KMgF3 (Pm-3m): calculated and measured properties

Lattice thermal conductivity at 300 K. Calculations give 7.95 W/(m K) with Boltzmann equation in PET-MAD, on a structure that the potential relaxed and DFT didn't, by the Boltzmann equation in a learned potential. Experiment gives 10 W/(m K) (thermal conductivity, 295 K).